crystal & symmetry & system & method & remark & result & expt. \\
\hline
tin silicide SnSi3 & P3m1 & (11-20) surface plane, 10.0 Å film with H-terminated surfaces & PBE & - & calculated smallest valence-to-conduction band gap at the same k-point 1.634 eV & - \\
TaNbN & P3m1 & neutral Nb-on-Ta antisite, 27-atom cell & PBE & - & average DOS within approximately ±0.4 eV of the Fermi level 0.432 states/eV per atom & - \\
BaH2 & Pnma & (100) surface, 13.3 Å film & SCAN & - & electron affinity (EA) 1.75 eV & - \\
2H-tantalum disulfide & - & - & SevenNet-0 (machine-learned potential) & doubtful: it includes the strain energy of another functional's geometry & ΔHf -1.04 eV per atom & formation enthalpy = -354 kJ/mol (powder, Kubaschewski's thermochemical tables) \\
tungstenite (tungsten disulfide) & P63/mmc & point defect V_W (q = 0), 24-site supercell & r2SCAN & - & calculated HOMO-LUMO energy gap ΔEHL 0.072 eV & - \\
AlGa2P2As & P3m1 & - & PBEsol & - & calculated smallest valence-to-conduction band gap at the same k-point 1.415 eV & - \\
In4Se3S & P3m1 & point defect Se_In (q = 0) (site 3 of 4), 32-site supercell & PBE+D3(BJ) & - & mean radial shift ⟨Δr⟩ of the defect's first neighbours (negative if inward) 0.005 Å; maximum host-atom displacement 0.554 Å & - \\
ZrHfS3Se & - & 2D sheet & LDA & - & calculated maximum gap around the Fermi energy 0.664 eV; calculated HOMO-LUMO energy gap ΔEHL 0.664 eV & - \\